Computed values

aluminum diboride (P6/mmm)
functional: OFR2
N(E) within ~0.4 eV of EF: 0.137 states/eV per atom

Zr5Sb3As (P6_3/mcm), P dopant on a Sb site, 1 in 12
functional: PET-OMat-S (machine-learned potential)
energy of substitution: -0.38 eV

strontium iodide (R-3m)
functional: HSE06+D3
cell volume per atom: 47.5 A^3/atom
measured: SrI2 (Pbca): volume = 41.18 Å³/atom (diffraction)

Ti5Ru4Pd (P4/mmm), neutral vacancy on the Pd sublattice, 40-atom cell, from the pure elements
functional: r²SCAN
formation enthalpy: 1.68 eV

Au2SnBi (P-6m2), Pb substituting for Bi, 1 in 8
functional: BEEF-vdW
N(E) within ~0.4 eV of EF: 0.404 states/eV per atom

potassium tetrabromoplatinate(II) (P4/mmm), Se dopant on a Br site, 1 in 16
functional: HSE
theoretical maximum bandgap in the neighbourhood of the Fermi energy: 1.360 eV
theoretical ε(lowest unoccupied) − ε(highest occupied): 1.360 eV
cell spin magnetic moment: 1 μB

InGaSSe (Pmn21), (100) surface, 11.7 Å film
functional: DFT-LDA
remark: doubtful: it includes the strain energy of another functional's geometry
E_surf: 0.63 J/m²

NaLiBe2As2 (P-3m1), neutral native Be interstitial, 54-atom cell, from the pure elements
functional: MACE-MPA-0 (machine-learned potential)
formation enthalpy: 1.31 eV

Ti6SnSb2, (10-10) film, about 12 Å thick (on the ordered crystal's own axes), with Ta for the outermost Ti
functional: GGA-PBEsol
average nearest-neighbor distance ⟨dNN⟩: 2.739 Å
vertical distance between the top and bottom atoms: 10.63 Å
separation between a replacement atom and the closest atom in the rest of the thin film: 2.745 Å

Cd4HgO5 (C2/m), N dopant on an O site (next to 6 Cd), 1 in 15
functional: v2-sregTM
N(E) within ~0.4 eV of EF: 0.317 states/eV per atom

Sc2FeAl4Ge2 (I4/mmm), (001) surface, 9.4 Å film
functional: r²SCAN
remark: doubtful
N(E) within ~0.2 eV of EF: 0.233 states/eV per atom

D88 pentatitanium trisilicide, Al dopant on a Si site, 1 in 18
functional: r²SCAN
cell length a: 7.459 Å
lattice parameter c: 5.119 Å
mean dopant–neighbour distance over the 11 closest atoms: 2.743 Å
ΔV_atom/V_atom: 0.549 %